Task: estimate the RPBE result for copper phosphide (CuP₂) (P2₁/c, no. 14).
Answer: computed maximum gap around the Fermi energy 0.852 eV and computed ε(lowest unoccupied) − ε(highest occupied) 0.852 eV
Experiment gives it a band gap of 1.51 eV (optical absorption edge at room temperature).